{"formula": "AgYCaSrSe4", "sg": "P2/m", "xc": "MACE-MPA-0 (machine-learned potential)", "V/N [Å³/atom]": 27}
{"formula": "AlGa2PSb2", "sg": "P3m1", "case": "(10-10) biaxial strain, ε = -2%", "xc": "PET-OMat-S (machine-learned potential)", "V/N [Å³/atom]": 26}
{"formula": "HgSr2Ge", "sg": "Fm-3m", "xc": "PBEsol", "V/N [Å³/atom]": 29}
{"formula": "CdPb7Te8", "sg": "Pmmm", "xc": "PET-OMAD-S (machine-learned potential)", "V/N [Å³/atom]": 33}
{"formula": "IrTi6Sb", "sg": "Pm-3", "xc": "PBEsol", "V/N [Å³/atom]": 16}
{"formula": "AlGa3NAs3", "sg": "Pmm2", "xc": "GFN1-xTB (tight binding)", "V/N [Å³/atom]": 20}
{"formula": "NiPSe", "sg": "Pmn21", "xc": "r2SCAN+rVV10", "V/N [Å³/atom]": 16}
{"formula": "PtZrGe", "sg": "P63mc", "xc": "r2SCAN+rVV10", "V/N [Å³/atom]": 18, "measured": "PtZrGe (Pnma): volume = 16.91 Å³/atom (295 K, diffraction)"}